With PBEsol, we obtain for cubic O6SnSr2Zr in Fm-3m, No. 225 (in the unit cell of Sr2TiSnO6) a mean distance to the nearest neighbour of 2.148 Å and a mean distance from the Zr site to its 6 nearest neighbours of 2.002 Å.
Calculations on rhombohedral N8Si3Zr3 in R3, No. 146 (under uniaxial strain of -0.5% in the [0001] direction) with PBE yield a lattice constant a of 9.312 Å, a lattice constant c of 6.712 Å, a density of 4.644 g/cm³, a mean distance to the nearest neighbour of 1.813 Å, a shortest distance from Si to its first shell of neighbours of 1.713 Å and a longest distance from Si to its first shell of neighbours of 1.835 Å.
Calculations on tetragonal BaO6PbSn2 in P4/mmm, No. 123 with SevenNet-l3i5 (machine-learned potential) yield a bulk modulus of 140 GPa.
Calculations on stannite CZGeS in I-42m, No. 121 with PET-OMat-S (machine-learned potential) yield a volume of 19.0 Å³/atom.
Calculations on cubic niobium(III) nitride with PBEsol yield a density of states within about 0.2 eV of the Fermi level of 0.504 states/eV per atom.
Calculations on trigonal ordered W0.5Mo0.5S2 in P-3m1, No. 164 (-1% biaxial strain parallel to (0001)) with PBE+D3(BJ) yield an energy relative to the unstrained cell of 3.452 meV/atom and a mean in-plane stress, positive in tension of -3.050 GPa.
With PBE, we obtain for Ge15Si in P3m1 (+1.2% biaxial strain in the (0001) plane) a volume of 24.2 Å³/atom.
Calculations on Mn5Co3Pt2 in P4/mmm with rev-vdW-DF2 (remark: doubtful: it includes the strain energy of another functional's geometry) yield a formation energy of -0.07 eV/atom.
Calculations on cubic indium trifluoride in Pm-3m, No. 221 (-2.4% biaxial strain parallel to (001)) with TASK yield a mean electron effective mass of 0.47 m_e.
With PBEsol, we obtain for trigonal Al2Zn in P-3m1, No. 164 (remark: doubtful: the k-mesh, or the interpolation on it, may be too coarse) a lowest optical phonon at the zone centre (negative if imaginary) of 92.70 cm⁻¹.
Calculations on rhombohedral Bi2FeO6Sc in R3, No. 146 with r2SCAN (remark: doubtful: it includes the strain energy of another functional's geometry) yield a formation energy of -2.03 eV/atom.
With r2SCAN+rVV10, we obtain for alpha-elemental tin (remark: without LO-TO splitting) a highest zone-center phonon frequency of 194 cm-1. Experiment gives Sn (alpha-Sn, diamond structure, Fd-3m) a highest zone-centre phonon of 197 cm⁻¹ (film, Raman spectroscopy).